compound; method; remark; mean electronic relative permittivity; long-wavelength refractive index (mean over directions); measured
chalcopyrite zinc silicon diarsenide; GGA-PBE; doubtful; 13.30; 3.646; electronic permittivity = 10.475 (along c), refractive index = 3.1 (experimental value quoted from a compilation)